## CdAs₂H₆I₂ (C2/m)
r2SCAN+rVV10 results
volume per atom: 20.2 Å³/atom

## wolframite-type scandium tantalate (P2/c)
r2SCAN meta-GGA results
volume per atom: 11.7 Å³/atom

## titanium tritelluride (TiTe₃) (P2₁/m)
r2SCAN+rVV10 results
volume per atom: 27.4 Å³/atom

## anhydrite (CaSO4) (Cmcm)
r2SCAN+rVV10 results
volume per atom: 12.5 Å³/atom
experiment: volume 12.71 Å³/atom (diffraction)

## Ga₂I₃ (P2₁/c)
r2SCAN+rVV10 results
volume per atom: 36.7 Å³/atom
experiment: volume 37.40 Å³/atom (diffraction)

## CaRa₂F₆ (P-3)
r2SCAN meta-GGA results
volume per atom: 17.4 Å³/atom

## GaLuGeO₅ (Pbam)
r2SCAN meta-GGA results
volume per atom: 10.8 Å³/atom

## yttrium orthoaluminate (YAlO₃) (R-3c)
r2SCAN meta-GGA results
volume per atom: 10.1 Å³/atom
experiment: YAlO3 (P63/mmc): volume 12.34 Å³/atom (diffraction)